Calculated properties

- chalcopyrite AlCuSe₂ (I4̄2d): RPBE mean atomic volume 22.9 Å3/atom; vs measured: volume = 21.54 Å³/atom (diffraction)
- Sn₂Zn₃Pt₃ (P6̄m2): PET-OMat-S (machine-learned potential) lowest Γ-point phonon frequency excluding acoustic modes (imaginary reported as negative) 26.71 cm-1
- AgNaClBr (R3m), -0.75% equibiaxial strain in (0001): RPBE strain energy per atom 0.280 meV per atom, mean in-plane stress σ∥ (positive = tensile) -0.230 GPa
- LiKH₂S₂ (P4̄m2), pressurized to 8 GPa: PBE0 calculated smallest direct gap 4.553 eV
- NbWZrC₃ (P3m1): PBEsol density of electronic states g(E) within roughly 0.2 eV on either side of the Fermi level 0.357 states/eV per atom
- La₂MgS₄ (Fd3̄m), pressurized to 3 GPa: PBEsol static k value 14.5
- ZnPtSr (Ima2), (001) plane strained biaxially by +1.6%, remaining dimensions unchanged: LDA calculated Eg 0.00 eV
- AlGaLi₂O₄ (C222₁), -1% equibiaxial strain in (001): SevenNet-0+D3(BJ) (machine-learned potential) mean atomic volume 10.8 Å3/atom